{"compound": "In2NP", "space_group": "P3m1", "system": "at p = 1 GPa", "method": "r2SCAN", "V/N [A^3/atom]": 20.1}
{"compound": "K2AgSbO4", "space_group": "I-4", "system": "-2% biaxial strain in the (001) plane", "method": "HSE06", "V/N [A^3/atom]": 18.9}
{"compound": "AsGaO2S", "space_group": "P4mm", "method": "SevenNet-l3i5+D3(BJ) (machine-learned potential)", "V/N [A^3/atom]": 14.5}
{"compound": "Pt2Cu3", "space_group": "R-3m", "method": "LDA", "V/N [A^3/atom]": 12.8}
{"compound": "VMnSi2", "space_group": "F-43m", "method": "rSCAN", "remark": "doubtful", "V/N [A^3/atom]": 12.7}
{"compound": "Sc2CuAgSe4", "space_group": "Cm", "method": "HSE06", "V/N [A^3/atom]": 22.6}
{"compound": "stibnite Sb2S3", "space_group": "Pnma", "system": "(001) biaxial strain, ε = +3%", "method": "rVV10", "V/N [A^3/atom]": 26.4, "observed": "unstrained Sb2S3 (Pnma): volume 24.25 Å³/atom (173 K, diffraction)"}
{"compound": "2H-SiC", "space_group": "P63mc", "system": "+2.4% uniaxial strain along [1-100]", "method": "SevenNet-l3i5 (machine-learned potential)", "V/N [A^3/atom]": 10.6, "observed": "unstrained SiC (P63mc): volume 10.34 Å³/atom (diffraction)"}
{"compound": "Ti3Zn2Ga", "space_group": "P4/mmm", "method": "HISS", "V/N [A^3/atom]": 15.3}
{"compound": "InAlSe3", "space_group": "R3c", "method": "PBEsol", "V/N [A^3/atom]": 22.7}
{"compound": "AgAlS2", "space_group": "P42/m", "method": "PBEsol", "V/N [A^3/atom]": 26.2, "observed": "AgAlS2 (P3m1): volume 18.14 Å³/atom (diffraction)"}
{"compound": "TeS3", "space_group": "R-3c", "method": "optB88-vdW", "V/N [A^3/atom]": 22.0}
{"compound": "CaSn2Te3", "space_group": "Immm", "method": "PBEsol", "V/N [A^3/atom]": 31.5}
{"compound": "TiIr2Ga", "space_group": "I4/mmm", "method": "HSE06", "V/N [A^3/atom]": 14.2}
{"compound": "InGa2AlO6", "space_group": "R-3", "method": "r²SCAN+D3(BJ)-ATM", "V/N [A^3/atom]": 10.4}
{"compound": "α-Cs3Sb2Cl9", "space_group": "P-3m1", "method": "PBEsol", "V/N [A^3/atom]": 32.5, "observed": "Cs3Sb2Cl9 (P321): volume 33.68 Å³/atom (diffraction)"}
{"compound": "Ni2Pt2Al", "space_group": "C2/m", "method": "EAM (force field)", "V/N [A^3/atom]": 13.2}
{"compound": "LaSb2B2N", "space_group": "I4/mmm", "method": "LAK", "V/N [A^3/atom]": 19.4}
{"compound": "InAl2P3", "space_group": "I-4m2", "system": "(001) biaxial strain, ε = +2%", "method": "PBEsol", "V/N [A^3/atom]": 22.3}
{"compound": "Cr7Ir", "space_group": "I4/mmm", "method": "PET-OMat-S (machine-learned potential)", "V/N [A^3/atom]": 12.0}
{"compound": "rhombohedral Bi", "space_group": "R-3m", "method": "optB86b-vdW", "V/N [A^3/atom]": 35.6, "observed": "volume 35.07 Å³/atom (78 K, diffraction)"}
{"compound": "FrAu3SeS", "space_group": "Cm", "method": "r2SCAN", "V/N [A^3/atom]": 31.6}
{"compound": "As2S2Se", "space_group": "R3m", "method": "rev-vdW-DF2", "V/N [A^3/atom]": 21.4}
{"compound": "CoAuCu", "space_group": "P3m1", "system": "(11-20) biaxial strain, ε = +2%", "method": "MACE-MPA-0 (machine-learned potential)", "V/N [A^3/atom]": 14.4}